Calculated properties

| formula | space group | system | theory | calculated band gap [eV] | experiment |
|---|---|---|---|---|---|
| orthorhombic gadolinium scandium oxide | - | geometry optimized with r2SCAN | PBE0 | 6.95 | - |
| indium trihydroxide (In(OH)<sub>3</sub>) | R-3 | - | r²SCANh | 4.48 | In(OH)3 (cubic, Im-3): band gap 4.99 eV (powder, UV-vis diffuse reflectance) |
| Na2ZnGe2Se6 | I4/mcm | on the r2SCAN+rVV10 structure | G0W0 from PBE | 2.55 | Na2ZnGe2Se6 (tetragonal): band gap 2.36 eV |
| SrZrO3 | Pnma | on the r2SCAN structure | QSGW | 7.14 | - |
| spinel Sn3N4 | Fd-3m | on the r2SCAN structure | G0W0 from r²SCAN, plus r²SCAN's shift by spin-orbit coupling | 1.58 | band gap 1.55 eV (γ, spinel) |
| K<sub>4</sub>Nb<sub>2</sub>S<sub>11</sub> | Pca2<sub>1</sub> | at the r2SCAN+rVV10 geometry | B3LYP | 2.69 | - |
| potassium enneahydridorhenate (K<sub>2</sub>ReH<sub>9</sub>) | P-62m | geometry optimized with r2SCAN | G0W0 from r²SCAN | 7.94 | - |
| KGaSnSe4 | I222 | on the r2SCAN+rVV10 structure | PBE0 | 3.30 | KGaSnSe4 (β, monoclinic): band gap 1.73 eV (composition K0.996Ga1.038Sn0.963Se4) |